According to r²SCAN, Ca2AlF8 (calcium aluminum fluoride) (space group C2/m) has an electronic DOS in a window of about ±0.4 eV centered on the Fermi energy of 1.052 states/eV per atom. At the r²SCAN level, BaSrBi2O2Te3 (space group Cm) (on the lattice of BaSrBi2O2Se3) shows a lowest ω_opt(Γ) (< 0 if imaginary) of 53.17 1/cm. At the DSH level, CdAu2F8 (cadmium gold fluoride) (space group C2/m) shows a theoretical smallest valence-to-conduction band gap at the same k-point of 6.377 eV. According to r2SCAN+SOC, the Ta-Nb-Au-Pb compound TaNb2Au6Pb3 (space group Cmmm) has an electronic DOS in a window of about ±0.4 eV centered on the Fermi energy of 0.575 states/eV per atom. According to rVV10, Pt3TeSe5 (space group P3m1) (remark: without LO-TO splitting) has a maximum zone-center phonon frequency (no LO-TO splitting) of 204 1/cm. According to HSE06, Ga3AlSb4 (space group P-43m) (at 2 GPa) has a theoretical smallest valence-to-conduction band gap at the same k-point of 1.232 eV. According to PET-OMat-S+D3(BJ) (machine-learned potential), Ga3AlN2P2 (space group Cm) (+1.5% uniaxial strain along [010]) has a cell volume per atom of 15.3 Å³/atom. At the r2SCAN+rVV10 level, TiAlC2 (titanium aluminum carbide) (space group P4/mmm) shows an electronic DOS in a window of about ±0.2 eV centered on the Fermi energy of 0.514 states/eV per atom and a mean carrier speed at the Fermi energy of 4.464 10⁵ m/s. At the r2SCAN+D3(BJ)-ATM level, BaMgS2O8 (space group R-3) (+1.2% biaxial strain in the (10-10) plane) shows a mean high-frequency relative permittivity of 2.614 and a n_avg (long-wavelength limit, mean over directions) of 1.617. Measurements on CsCl (Pm-3m) find a highest zone-centre phonon of 101 cm⁻¹ (film, far-infrared transmission). According to r²SCAN, CsCl (cesium chloride) (space group P63/mmc) (remark: without LO-TO splitting) has a maximum zone-center phonon frequency (no LO-TO splitting) of 139 1/cm. At the LDA level, Pb2MgSSe2 (space group Imm2) (+1.5% uniaxial strain along [100]) shows a strain energy Es of 1.238 meV per atom and a uniaxial normal stress (compression negative) of 1.114 GPa. At the r²SCAN level, full-Heusler VMn2Si (at 7.5 GPa) shows a cell volume per atom of 10.8 Å³/atom. Experimentally, HgS (P3221) has a band gap of 2.0 eV (α (cinnabar, hexagonal)). At the HISS level, cinnabar (HgS) shows a theoretical band gap of 2.99 eV. According to PBEsol, Rb2PdO2 (rubidium palladium oxide) (space group Immm) has a lowest ω_opt(Γ) (< 0 if imaginary) of 64.89 1/cm, a mean high-frequency relative permittivity of 4.638, a mean phonon thermal conductivity κph at a temperature of 300 K of 4.926 W/mK, a lattice thermal conductivity (κxx + κyy + κzz)/3 at 300 K with one isotope per element of 4.997 W/mK and a n_avg (long-wavelength limit, mean over directions) of 2.154. According to MS2, ScIn3GaN5 (space group R3m) (-2.25% biaxial strain in the (0001) plane, other dimensions held) has a theoretical smallest valence-to-conduction band gap at the same k-point of 0.569 eV. According to r²SCAN, Ca5B3O9F (space group Cm) (-1.5% uniaxial strain along [010]) has an εs of 10.3. At the PBEsol+DMFT level, Ti2CoIr2CuGa2 (space group P-4m2) shows a largest persistent d-electron local moment in the paramagnet of 0.816 Bohr magnetons, a largest instantaneous d-electron local moment of 1.557 Bohr magnetons and a QP mass enhancement of 1.842. According to r2SCAN+D3(BJ), NaLiClI (space group Cc) (remark: doubtful: it includes the strain energy of another functional's geometry) has a ΔEf of -1.81 eV per atom. At the PET-OMAD-S (machine-learned potential) level, Ag2CuPS4 (space group I-4) shows a cell volume per atom of 19.2 Å³/atom. According to BEEF-vdW, TiRe3S6Te2 (space group P3m1) has a ΔEf of -0.38 eV per atom. According to PBEsol, VGeO4 (space group I-4) (-3% uniaxial strain along [001], other dimensions held) has a total magnetic moment per atom of 0.17 μB per atom. At the MS-B86bl level, CaHfN2 (calcium hafnium nitride) (space group I-42d) shows a conduction-band effective mass of 0.46 m0. According to r²SCAN, AlInGaBSb2As2 (space group Pm) has a largest normal-mode wavenumber at the simulation cell's Brillouin-zone center of 524.7 1/cm and an enthalpy of mixing ΔH_mix from the Pm end members AlInGaBAs4 and AlInGaBSb4 of 29.2 meV per atom. At the PBEsol level, Na2LaScSeS3 (space group Pm) shows a theoretical band gap of 1.81 eV.